Simulation summary

AgC₆F₅ (space group Cmcm), shear strain of +1.12% between the [001] and [100] directions
functional: r2SCAN-L
calculated smallest valence-to-conduction band gap at the same k-point: 3.551 eV

cubic NaTaO3 (space group Pm-3m)
functional: LDA
volume: 11.9 Å^3/atom
lab value: volume 12.15 Å³/atom (diffraction)

MgAl₁₀O₁₆ (space group R3m)
functional: evGW0@r2SCAN
calculated smallest valence-to-conduction band gap at the same k-point: 8.043 eV

C₆H₁₄Cl₂N₂O₂Zn (space group P-1), 3 GPa
functional: PET-OMat-S+D3(BJ) (machine-learned potential)
volume: 9.0 Å^3/atom
lab value: C6H14Cl2N2O2Zn (P-1) at ambient pressure: volume 11.14 Å³/atom (150 K, diffraction)

Mn₃FeGe₂F₁₂ (space group C2)
functional: PBEsol
volume: 13.7 Å^3/atom

Co₄Fe (space group R-3m)
functional: MACE-MPA-0 (machine-learned potential)
remark: without LO-TO splitting
highest-frequency Γ mode without LO–TO splitting: 222 cm-1

MnCo₃Fe₂Ni₂ (space group P-4m2), at the lattice parameters of MnCo₃Pt₂Ni₂
functional: MS-B86bl
calculated band-gap energy: 0.00 eV

ZnInAlTe₄ (space group I-4)
functional: PET-OMAD-S (machine-learned potential)
volume: 31.5 Å^3/atom

BaCaMnO₄ (space group I4mm), +1.5% [001] uniaxial strain, lateral dimensions fixed
functional: MACE-MPA-0 (machine-learned potential)
elastic strain energy: 0.884 meV/atom
uniaxial normal stress (compression negative): 1.257 GPa

half-Heusler YNiBi (space group F-43m), (001) plane strained biaxially by -2%
functional: HSEsol
remark: doubtful: the run may have ended in a false, metastable or unconverged electronic or spin state
calculated band-gap energy: 0.22 eV

Ru₃Co₃Ni (space group I4mm), (001) plane strained biaxially by -4.5%
functional: HSEsol
remark: doubtful: the cells may be in different spin or electronic states, so their differences needn't come from the stated change
spin polarisation in the vicinity of the Fermi level: 6.83 %

BaMgZn₂ (space group R3m)
functional: HSE06
remark: without LO-TO splitting
highest-frequency Γ mode without LO–TO splitting: 218 cm-1

W₂Ru₅Al (space group Amm2)
functional: r2SCAN+rVV10
volume: 14.0 Å^3/atom

GeHf₄S₇Se₃ (space group P3m1)
functional: HSE06
calculated band-gap energy: 0.59 eV

zinc blende Si₀.₅Ge₀.₅ (space group F-43m), +2% uniaxial strain parallel to [001]
functional: r2SCAN
orientationally averaged effective hole mass (harmonic average): 0.154 mₑ
elastic strain energy: 3.150 meV/atom
uniaxial normal stress (compression negative): 2.471 GPa

ZrCrAl₆ (space group P4/mmm)
functional: PBEsol
density ρ: 4.028 g/cm^3
mean distance to the closest neighbouring atom: 2.727 angstrom
lattice constant a: 3.857 angstrom
c lattice constant: 8.455 angstrom
average nearest-neighbor distance at the 12-coordinate Zr site: 2.883 angstrom

AgAlTiS4 (space group C2)
functional: rSCAN
remark: doubtful: it includes the strain energy of another functional's geometry
heat of formation: -1.05 eV atom⁻¹

Ta₄Fe₂NiPdSn₄ (space group I-4)
functional: PBEsol
remark: without LO-TO splitting
highest-frequency Γ mode without LO–TO splitting: 293 cm-1

InGaMgO₄ (space group R3m), (0001) plane strained biaxially by -1.6%
functional: optB88-vdW
remark: doubtful
orientationally averaged effective hole mass (harmonic average): 2.765 mₑ

MnRhPdGa (space group F-43m)
functional: OFR2
volume: 13.8 Å^3/atom

BaRuSbO₆ (space group P312)
functional: r2SCAN
magnetic moment per atom: 0.33 μ_B/atom

Nb₄Ni₃PtSi₈ (space group I-42m)
functional: r2SCAN
heat of formation: -0.58 eV atom⁻¹

Ru₄Pt (space group Immm)
functional: PET-OMat-S (machine-learned potential)
lowest optical-branch frequency at the BZ center (negative for an imaginary mode): 108.8 cm-1

NbSb₆O₁₂ (space group R-3)
functional: SevenNet-l3i5 (machine-learned potential)
heat of formation: -1.51 eV atom⁻¹